{"formula": "lithium nickel oxide (LiNiO2)", "sg": "P2/c, no. 13", "xc": "r2SCAN+U", "ΔHf [eV per atom]": -1.51, "experiment": "LiNiO2 (R-3m): formation enthalpy -593.2 kJ/mol (powder, 298 K, high-temperature oxide melt drop solution calorimetry)"}
{"formula": "Pd5Mn2Ge", "sg": "P4/mmm, no. 123", "xc": "DFT (PBE)", "ΔHf [eV per atom]": -0.30}